Calculated properties

r2SCAN gives NbSi2C3 (I-4m2, tetragonal) (-2% uniaxial strain parallel to [001]) a mean transverse strain of 0.689 %.

r2SCAN+D3(BJ) gives HgO (P3221) a volume of 16 Å³/atom. Measurements on HgO (Imm2) find a volume of 16.13 Å³/atom (diffraction).

revPBE predicts that a free-standing 2D crystal of WTe2 (biaxially strained in plane by +3%) has an energy relative to the unstrained cell of 18.54 meV/atom and a mean in-plane stress, positive in tension of 2.692 N/m.

rev-vdW-DF2 gives 3R-MoS2 (-1.5% equibiaxial strain in (0001)) an energy relative to the unstrained cell of 7.149 meV/atom and a mean in-plane stress, positive in tension of -4.282 GPa.

PBE gives fluorite-type CoSi2 (Fm-3m) (at 12 GPa) a lattice constant a of 5.256 Å, a density of 5.266 g/cm³, a mean distance to the nearest neighbour of 2.276 Å, a shortest distance from Si to its first shell of neighbours of 2.276 Å, a longest distance from Si to its first shell of neighbours of 2.276 Å and a change in volume of -5.697 %. Experimentally, CoSi2 (C1, Fm-3m) at ambient pressure has a = 5.35 Å. Experimentally, CoSi2 (cubic, Fm-3m) at ambient pressure has a density of 4.94 g/cm³ (theoretical density).

PW91 gives Pt6HfSi6 (P6/mmm, hexagonal) (remark: doubtful) a density of states within about 0.4 eV of the Fermi level of 0.462 states/eV per atom.

HSE06 gives MnCdSSe (P3m1, trigonal) (alternating spin-up and spin-down (10-10) planes) a calculated band gap of 2.1 eV.

PBEsol gives GaScN2 (R-3m, rhombohedral) (in the ScInN2 lattice) a mean distance to the nearest neighbour of 2.272 Å and a mean distance from the Ga site to its 6 nearest neighbours of 2.262 Å.

PET-OMat-S+D3(BJ) (machine-learned potential) gives Zr2Se3S (Cm, monoclinic) (+0.5% equibiaxial strain in (100)) a volume of 24 Å³/atom.

SCAN gives NbTi2HfSi8 (Pm, monoclinic) (remark: doubtful: it includes the strain energy of another functional's geometry) a formation energy of -0.5 eV/atom.

HSEsol gives NbCsO3 (Pm-3m, cubic) a calculated smallest direct gap of 2.237 eV.

PBE predicts that TiTaSi4 (F222) has a density of 6.544 g/cm³, a mean distance to the nearest neighbour of 2.547 Å, a lattice constant a of 4.817 Å, a lattice constant b of 8.339 Å, a lattice constant c of 8.620 Å and a mean distance from the Ta site to its 10 nearest neighbours of 2.706 Å.

LDA predicts that MnAs (Pnma) (-1.5% biaxial strain in the (001) plane) has a net magnetic moment of 0.7 μB/atom. In experiments on unstrained MnAs (phase not stated), the saturation moment per atom is 1.7 μB (saturation moment at 0 K).

PBE gives CsCl-type RuSi (+2% equibiaxial strain in (001)) a lowest optical phonon at the zone centre (negative if imaginary) of 195.7 cm⁻¹.

PBEsol gives VHf2N3 (P2/m, monoclinic) (-1.2% equibiaxial strain in (001)) a lattice constant a of 5.337 Å, a lattice constant b of 3.071 Å, a lattice constant c of 7.652 Å, a density of 11.92 g/cm³, a mean distance to the nearest neighbour of 2.136 Å and a shortest distance from Hf to its first shell of neighbours of 2.110 Å.

r2SCAN gives In5GaN6 (P-4m2) (remark: doubtful: the gap is so narrow that the bands may be crossed or inverted) a calculated smallest direct gap of 0.073 eV.